Calculated properties

AM05 predicts that Sn2SeTe (Cm) (+1.5% uniaxial strain along [001], other dimensions held) has a calculated band gap of 0.00 eV.

DFT (PBE) predicts that AuAgCd2 (Fm-3m) (remark: without LO-TO splitting) has a highest zone-center phonon frequency of 119 cm-1.

DFT (PBE) gives a freestanding sheet of NiHgCl<sub>4</sub> an electron affinity of 5.36 eV.

SevenNet-0 (machine-learned potential) gives rhombohedral SnTi<sub>2</sub>MnO<sub>6</sub> (No. 146) (+0.5% biaxial strain in the (0001) plane) an energy relative to the unstrained cell of 0.482 meV/atom and a mean in-plane stress, positive in tension of 1.280 GPa.

PBE+U gives rhombohedral NbFe<sub>3</sub>Li<sub>3</sub>O<sub>8</sub> (No. 166) a largest spin moment on one atom of 4.041 μB, a density of states within about 0.4 eV of the Fermi level of 0.232 states/eV per atom and a spin polarisation near the Fermi level of -100 %.

optB88-vdW predicts that tetragonal Co<sub>3</sub>RhFe<sub>4</sub> (No. 123) (-3.6% biaxial strain in the (001) plane) has a net magnetic moment of 2.12 μB/atom.

DFT (PBE) predicts that monoclinic Al<sub>4</sub>Ba<sub>2</sub>AsP<sub>3</sub> (No. 4) (-1% uniaxial strain along [100]) has a lattice constant a of 7.349 Å, a lattice constant b of 9.895 Å, a lattice constant c of 7.620 Å, a density of 3.648 g/cm³, a mean distance to the nearest neighbour of 2.591 Å and a shortest distance from As to its first shell of neighbours of 2.519 Å.

DFT (r2SCAN) predicts that Pb2HfZrO6 (P4/mmm) (remark: doubtful) has a hole mass (harmonic mean over directions) of 0.757 m_e.

DFT (PBE) gives M'-YTaO4 (P2/c) a volume of 12.6 Å³/atom. When it is measured, the volume is 12.22 Å³/atom (diffraction).

PET-MAD-S 1.6 (machine-learned potential) predicts that tetragonal ordered Hf<sub>0.5</sub>Zr<sub>0.5</sub>N (No. 123) (-2% biaxial strain in the (001) plane) (remark: without LO-TO splitting) has a highest zone-center phonon frequency of 545 cm-1.

PBE+D3(BJ) gives orthorhombic GaTaF<sub>5</sub> (No. 71) (remark: doubtful) a lattice constant b of 7.967 Å and a lattice constant c of 9.507 Å.

DFT (PBE) gives monoclinic Al<sub>8</sub>Ni<sub>2</sub>PtRu (No. 5) a mean distance from the Ni site to its 10 nearest neighbours of 2.560 Å.

revTPSS predicts that monoclinic GeSiN<sub>2</sub>O (No. 4) (-2% uniaxial strain along [010]) has a calculated band gap of 3.91 eV.

DFT (PBE) predicts that orthorhombic PSe<sub>2</sub>F (No. 38) has a formation energy of -0.44 eV/atom.

HSE03 predicts that hexagonal HfSiO<sub>4</sub> (No. 186) has a calculated band gap of 6.05 eV. As measured, HfSiO4 (amorphous) has a band gap of 6.0 eV.

SevenNet-l3i5 (machine-learned potential) predicts that wurtzite BP (P63mc) has a formation energy of -0.42 eV/atom. Measurements on BP (phase not stated) find a formation enthalpy of -27.6 kcal/mol (298 K, crystalline, fluorine bomb calorimetry).